When a (110)-oriented film of Zn₂CuTa (~8 Å thick, outermost Cu replaced by Au) is calculated with DFT-PBEsol, the average DOS within approximately ±0.2 eV of the Fermi level is 0.381 states/eV per atom.
When a substitutional Mg impurity at the In site in AlInB₂P₄ in Pmm2 (substitution level 1/4) is calculated with DFT-HSE06, the theoretical highest occupied to lowest unoccupied eigenvalue gap is 0.000 eV.
We ran r2SCAN+rVV10 on BeSb₂ in C2/c (remark: doubtful: it includes the strain energy of another functional's geometry) and found that its formation energy is 0.02 eV per atom.
When NaCN₄H₃O in Pmma is calculated with GLLB-SC, the theoretical Eg (direct) is 6.980 eV.
When PdTa₄ in Fmmm is calculated with DFT-HSE06 (remark: doubtful: it includes the strain energy of another functional's geometry), the formation energy is -0.16 eV per atom.
We ran DFT-r2SCAN on the (110) surface plane of PtCuSb in F-43m (film 6.4 angstroms in thickness) and found that its mean nearest-neighbour distance is 2.560 Å, its slab thickness between the outermost nuclei is 4.570 Å and its shortest interatomic distance is 2.519 Å.
When a substitutional Ta impurity at the Nb site in Co₉WNb₂ in P4/mmm (substitution level 1/8) is calculated with MACE-MPA-0 (machine-learned potential), the energy of substitution is -0.35 eV.
When a neutral native Pt interstitial in PtScGe in Pnma (24-atom cell, μi = μi(pure element)) is calculated with SOGGA (remark: doubtful: it includes the strain energy of another functional's geometry), the E_f is 1.29 eV.
We ran DFT-PBEsol on Ta5Mn4Fe in P4/mmm and found that its average DOS within approximately ±0.2 eV of the Fermi level is 0.389 states/eV per atom, its spin polarization near the Fermi level is 40.59 %, its G_Hill is 109.2 GPa, its Hill Young's modulus EH is 286.8 GPa, its C11 is 476.0 GPa and its C12 is 145.4 GPa.
When a substitutional Cu impurity at the Ag site in InZnAg₂ in I4/mmm (substitution level 1/16) is calculated with DFT-HSE06, the energy of substitution is 0.11 eV.
We ran DFT-r2SCAN on In₃CuLa in Fmm2 and found that its average volume per atom is 23.9 Å³/atom.
When the (100) surface plane of Cu₂AgNi in I4/mmm (film 7.5 angstroms in thickness) is calculated with DFT-HSE06 (remark: doubtful), the work function is 4.42 eV.
When a neutral P monovacancy in Ni₄TaP₂ in P4₂/mnm (28-atom cell, μi = μi(pure element)) is calculated with SevenNet-0 (machine-learned potential), the E_f is 2.18 eV.
When the (100) surface plane of BiIn₂Sr in Pmmn (film 9.7 angstroms in thickness) is calculated with PET-OMat-S (machine-learned potential), the specific surface energy is 0.32 J/m^2.
When As substituting for Si in ZrCoSi in P4/nmm (1 in 8) is calculated with DFT-PBEsol, the energy of substitution is -0.19 eV.
We ran DFT-r2SCAN on the (010) surface plane of Fe₅Si in Cmmm (film 11.8 angstroms in thickness) (remark: doubtful) and found that its specific surface energy is 2.76 J/m^2.
When a substitutional Ge impurity at the Cu site (site 3 of 3) in eta2-CuAl (substitution level 1/15) is calculated with BEEF-vdW (remark: doubtful: it includes the strain energy of another functional's geometry), the energy of substitution is 1.80 eV.
We ran DFT (LDA) on a substitutional Sb impurity at the P site in Cd₂RbCsP₂ in P-3m1 (substitution level 1/8) (remark: doubtful: it includes the strain energy of another functional's geometry) and found that its energy of substitution is 0.05 eV.
When a substitutional Bi impurity at the Se site (site 2 of 2) in InSbSe in Cm (substitution level 1/12) is calculated with PET-MAD-S 1.6 (machine-learned potential) (remark: doubtful: it includes the strain energy of another functional's geometry), the energy of substitution is 1.85 eV.
We ran MACE-MPA-0 (machine-learned potential) on a substitutional W impurity at the Ti site (site 2 of 3) in Al₉Mo₃Ti₄ in P4/mmm (substitution level 1/8) and found that its energy of substitution is 1.18 eV.
When cubic ZrBaO₃ is calculated with PBEsol0, the theoretical widest DOS gap near the Fermi level EF is 5.446 eV and the theoretical highest occupied to lowest unoccupied eigenvalue gap is 5.446 eV. In experiments on ZrBaO3 (Pm-3m), the band gap is 4.93 eV (powder, diffuse reflectance).
When the (101) surface plane of BeNaP in P4/nmm (film 13.0 angstroms in thickness) is calculated with sX-LDA (remark: doubtful: it includes the strain energy of another functional's geometry), the specific surface energy is 0.89 J/m^2.
When the (110) surface plane of Zr₂Lu₂O₇ in C2/m (film 5.4 angstroms in thickness) is calculated with DFT-r2SCAN, the theoretical VBM–CBM gap is 3.83 eV.
We ran DFT (LDA) on BiScSb₂S₃Te₃ in Pm (remark: doubtful: it includes the strain energy of another functional's geometry) and found that its formation energy is -0.59 eV per atom.